Calculated properties

1. B1 MnO: rev-vdW-DF2 volume 10.6 Å³/atom; vs observed: volume 10.97 Å³/atom (diffraction)
2. cubic Tl2O3: vdW-DF3-opt2 volume 15.2 Å³/atom; vs observed: volume 14.62 Å³/atom (diffraction)
3. hexagonal close-packed Ti: r2SCAN0 volume 17.1 Å³/atom; vs observed: volume 17.66 Å³/atom (diffraction)
4. GaTi2 in No. 194: r2SCAN+D3 volume 15.8 Å³/atom; vs observed: volume 16.15 Å³/atom (diffraction)
5. AlNaGe in No. 129: GGA-PBEsol volume 21.0 Å³/atom; vs observed: volume 21.46 Å³/atom (diffraction)
6. Ru3Sn7 in Im-3m: DFT-LDA volume 19.9 Å³/atom; vs observed: volume 20.46 Å³/atom (293 K, diffraction)
7. LaRu4P12 in Im-3: rev-vdW-DF2 volume 15.6 Å³/atom
8. NbSmO4 in No. 15: HSE06 hybrid DFT volume 12.9 Å³/atom
9. Co3Lu in No. 166: PBE+D3 volume 13.6 Å³/atom
10. AuRbCl4 in No. 15: GGA-PBE volume 32.8 Å³/atom; vs observed: volume 29.33 Å³/atom (diffraction)
11. A15 Mo3Ga in Pm-3n: BEEF-vdW volume 15.4 Å³/atom; vs observed: volume 15.05 Å³/atom (45 K, diffraction)
12. tellurantimony (Sb2Te3): HSE06 hybrid DFT volume 34.1 Å³/atom; vs observed: volume 31.97 Å³/atom (302 K, diffraction)